DFT results

Formula; Space group; System; experiment; Theory; Result
(110) bcc molybdenum surface; -; 6.7 Å thick; Mo (Im-3m): mean surface energy = 3 J/m²; DFT (PBE); surface energy 2.94 J/m2
HfZrNb₂O₈ (hafnium zirconium niobium oxide); Pmm2; -; -; DFT (PBE); density of states within about 0.4 eV of the Fermi level 0.481 states/eV per atom
ZnCdSe2; R3m; -; ZnCdSe2 (alloy, F-43m): band gap = 2.1 eV (experimental value quoted from Adachi's 2009 compilation); DFT-LDA; calculated band gap 0.51 eV
ordered HgS₀.₅Te₀.₅; R3m; antimony substituting for tellurium, on 1 of 7 sublattice sites; -; DFT (PBE); substitution energy 0.82 eV